Calculated properties

VTi₃Si₈ (vanadium titanium silicide) [Pmm2], lattice fixed to that of HfTi₃Si₈; DFT (PBEsol); average nearest-neighbour interatomic distance 2.509 Å; mean distance between the vanadium site and the 10 closest atoms 2.641 Å
CdZnS2 [F-43m]; DFT (r2SCAN); heat of formation -0.85 eV atom⁻¹
ordered Sc₀.₅In₀.₅N [C2/m], biaxial ε∥ = -1.6%, (001) plane; PET-OMAD-S (machine-learned potential); mean atomic volume 11.6 Å³ per atom
HgZrCO [P3m1]; MACE-MPA-0 (machine-learned potential); C11 122.7 GPa; C12 84.16 GPa; C13 83.68 GPa; C33 126.1 GPa; C44 -73.07 GPa
In2GaAlS6 [P-6m2], at 1 GPa; DFT (PBEsol); electron effective mass 0.10 mₑ
hcp Y [P63/mmc], at 2 GPa; DFT (r2SCAN); average DOS within approximately ±0.2 eV of the Fermi level 1.814 states/eV per atom; average Fermi velocity 2.848 10⁵ m/s
Sr₂Bi₂Se₅ (strontium bismuth selenide) [P3̄m1]; DFT (LDA); heat of formation -1.12 eV atom⁻¹
In5GaAs6 [P-4m2], at 1 GPa; DFT (r2SCAN); min. optical phonon freq. at Γ (imag. as negative) 40.49 cm⁻¹
rock-salt LiCl [Fm3̄m], biaxial ε∥ = -1%, (001) plane; hybrid DFT (HSE06); computed minimum vertical band gap 8.030 eV [measured: unstrained LiCl (Fm-3m): band gap = 9.4 eV]
Al4AsPO3 [P-6m2]; MACE-MPA-0 (machine-learned potential); mean atomic volume 14.5 Å³ per atom
In₂Ga₃N₂As₃ [Imm2]; PET-OMAD-S (machine-learned potential); min. optical phonon freq. at Γ (imag. as negative) 43.89 cm⁻¹
CdBr₂ (cadmium bromide), nanosheet, under an in-plane biaxial strain of -0.75%; DFT (PBEsol); IP 7.13 eV